Computed values

At the r2SCAN level, triclinic TaV2Ir3Rh3Co3 in P-1 shows a DOS near EF (about ±0.4 eV) of 0.656 states/eV per atom, a VRH shear modulus G of 176.6 GPa, a VRH-averaged elastic modulus E of 442.2 GPa, a VIrRhCo–TaIrRhCo mixing energy (Pmmm endmembers as reference) of 13.43 meV per atom, a polycrystalline Poisson's ratio ν (Hill average) of 0.252 and a longitudinal wave velocity of the polycrystalline aggregate of 6.109 km/s. As measured, SnS2 (P63mc) has a band gap of 2.22 eV (4-layer polytype, optical absorption). At the ωB97X level, 4H-tin disulfide shows a calculated width of the largest electronic gap close to EF of 6.513 eV and a calculated energy gap between occupied and unoccupied states of 6.513 eV. At the LDA level, a Te atom occupying an I lattice site (1-fold site) in orthorhombic RbC2N2I3 in Pmmn (sublattice concentration 1/12) shows a net spin magnetization integrated over the cell of 1.001 μ_B and a largest single-site spin moment (m_max) of 0.320 μ_B. At the PET-OMAD-S (machine-learned potential) level, the (001) surface of orthorhombic TiCoP (titanium cobalt phosphide) in Pnma (d_slab = 10.2 Å) shows a specific surface energy of 2.73 J m-2. According to r2SCAN, the (010) surface of monoclinic CdGePAs in Cc (d_slab = 16.5 Å) has an EA of 4.42 eV. At the HSE06 level, Mg substituting for Al (site 3 of 4) in GaAl2N2P in P3m1 (1 in 16) shows a DOS near EF (about ±0.4 eV) of 0.045 states/eV per atom. At the SG4 level, the (010) surface of monoclinic Cd2HgSe2Te in Cm (d_slab = 11.0 Å) shows an ionization potential of 5.25 eV. According to r2SCAN, a neutral N-site vacancy (site 1 of 6) in monoclinic InAl2B3N6 in Cm (36-site supercell, all Δμ = 0 relative to the elemental phases) has a formation enthalpy of 3.70 eV. According to PBEsol, a Mn atom occupying a Si lattice site in CrB-type zirconium monosilicide (sublattice concentration 1/12) has a ΔE_sub of 2.21 eV. At the HSE06 level, the (100) surface of La2Sc2Ge2N in I4/mmm (6.5 Å film) shows a workfunction of 3.17 eV. At the LDA level, a sheet of AgSeO3 in P-1 (1 layer) shows an EA of 6.28 eV. According to AM05, a neutral native Cl interstitial in rhombohedral Na3LuCl6 (sodium lutetium chloride) in R-3 (supercell size: 30 atoms) has a net spin magnetization integrated over the cell of 1 μ_B and a largest single-site spin moment (m_max) of 0.350 μ_B. At the HSE06+D3(BJ) level, trigonal HfZrTiTe6 (hafnium zirconium titanium telluride) in P3m1 shows a DOS near EF (about ±0.4 eV) of 0.242 states/eV per atom. According to r2SCAN, the (101) surface of tetragonal Ru4PdSi5 (ruthenium palladium silicide) in P4/mmm (d_slab = 11.4 Å) has a DOS near EF (about ±0.2 eV) of 0.295 states/eV per atom. At the HSE06 level, orthorhombic La2GaSi3 (lanthanum gallium silicide) in Fmmm shows a DOS near EF (about ±0.4 eV) of 0.503 states/eV per atom. At the LDA level, a nanosheet of monoclinic Hf3Zr2S5Se5 in Cm (layer count 2) (remark: doubtful) shows an effective mass of electrons of 0.40 m_e.